Calculated properties

r²SCAN predicts that In₂(CN₂)₃ [P321, trigonal] has a shear modulus of 26 GPa and a Young's modulus of 70 GPa. r²SCAN predicts that a neutral vacant Fe site (VFe) in Hf₄Fe₄Ge₇ [I4/mmm, tetragonal] has a change of the net moment by a vacancy of 2.49 μB. r²SCAN gives MgRuAl₂ [Fm3̄m, cubic] an energy of formation of -0.32 eV/atom. r2SCAN+rVV10 predicts that ZnGa₂Cl₄(111̄) surface [P2₁/c, monoclinic] (remark: perhaps lowered by a distortion) has a surface energy of 0.18 J/m2. r²SCAN predicts that Mg₂Zr₆N₉ [C2/m, monoclinic] has an energy of formation of -1.71 eV/atom. r²SCAN predicts that Y₂Cu₈InSn(101) surface [P4̄m2, tetragonal] has a surface energy of 1.26 J/m2. r2SCAN+U predicts that BaNiAs₂O₇(010) surface [P1̄, triclinic] (on: cation) has an adsorption energy of CO on a metal or metalloid ion of -0.25 eV, an adsorption energy of H2O on a metal or metalloid ion of -0.88 eV and an adsorption energy of CO on a metal or metalloid ion less that of H2O of 0.62 eV. r²SCAN gives Na3SbO3 [I-43m] a volume of 15.1 Å³/atom. HSE06 predicts that Sr₂Zn₃O₅ [Immm, orthorhombic] has a computed band gap of 2.01 eV. r²SCAN gives SnGe₂(001) surface [I4₁/amd, tetragonal] a surface energy of 0.87 J/m2. r²SCAN predicts that Pm₂Zr₂O₇ [Ama2, orthorhombic] has an energy of formation of -3.76 eV/atom. r²SCAN predicts that WPt₃ [P2/m, monoclinic] has a net moment of 0.00 μB/atom. r2SCAN+rVV10 predicts that Y₉Bi₅O₅ [P4/n, tetragonal] has a shear modulus of 42 GPa and a Young's modulus of 108 GPa. r²SCAN gives Ta₂C (tantalum hemicarbide) [P3m1, trigonal] an energy of formation of -0.66 eV/atom. When Ta2C (P-3m1) is measured, the formation enthalpy is -208.4 kJ/mol (298.15 K). r²SCAN predicts that a neutral vacant C site (Va(C)) in vanadium aluminum carbide MAX phase (C-rich limit) has a defect formation energy of 2.54 eV. r2SCAN+U+rVV10 predicts that NaNi₂CoO₄ [P2/m, monoclinic] has an energy of formation of -1.31 eV/atom. r²SCAN gives La2NiTiO6 [P21/c] a computed band gap of 2.74 eV. r²SCAN predicts that In₃W₂Se₇ [P6̄, hexagonal] has an energy of formation of -0.63 eV/atom. r2SCAN+rVV10 gives Tb₆YTe₈(100) surface [Fm3̄m, cubic] a surface energy of 0.59 J/m2. r²SCAN predicts that Cu₂HgSiSeS₃ [Cm, monoclinic] has a bulk modulus of 76 GPa. r²SCAN gives MgAlIO₆ [P4₂nm, tetragonal] a shear modulus of 116 GPa and a Young's modulus of 287 GPa. a learned potential, on slabs that it relaxed and DFT didn't predicts that CsFeO₂ [P2₁3, cubic] has a mean surface energy of the equilibrium shape, from slabs that a learned potential relaxed and DFT didn't of 0.85 J/m², a share of the equilibrium shape on its main form of face, from slabs that a learned potential relaxed and DFT didn't of 46 %, a flatness of the equilibrium shape, from slabs that a learned potential relaxed and DFT didn't of 1, an elongation of the equilibrium shape, from slabs that a learned potential relaxed and DFT didn't of 1 and a sphericity of the equilibrium shape, from slabs that a learned potential relaxed and DFT didn't of 0.95. r²SCAN gives the (110) surface of Co2WAl [Fm-3m] a work function of 4.95 eV. r2SCAN+rVV10 gives Mg₃SiO [P4/mbm, tetragonal] a net moment of 0.00 μB/atom. r2SCAN+rVV10 predicts that BaSrPd [R3m, rhombohedral] has a density of 4.41 g/cm³, an energy above competing phases of 33 meV/atom, a cohesive energy of 3.27 eV/atom and a states at Fermi level of 0.36 per eV per atom. r²SCAN gives NaNi17CuIn36Sn5 [P1] an energy of formation of -0.16 eV/atom. r2SCANh gives Bi4Ge5O14(BO3)F [Pm] a volume of 14.6 Å³/atom. r²SCAN predicts that K₃NaSn₄O₆(022̄1) surface [R3, rhombohedral] has a surface energy of 0.47 J/m2. r2SCAN+rVV10 gives Zr₅Bi₃(112̄2) surface [P6₃/mcm, hexagonal] a surface energy of 1.20 J/m2. r²SCAN gives Ba₃In₂O₆ [R3̄c, rhombohedral] a volume of 16.7 Å³/atom. When Ba3In2O6 (I4/mmm) is measured, the volume is 17.33 Å³/atom (diffraction). HSEsol gives GdAgHg₇Cd₃Te₄Se₈ [P1, triclinic] a volume of 30.4 Å³/atom. r²SCAN gives NiPt5GaAl [P4/mmm] a largest atomic moment of 0.81 μB, a magnetisation of 0.00 T, a size of the spin polarisation at Fermi level of 0.00 % and a lead of parallel spins over the best other order of -10 meV per magnetic atom.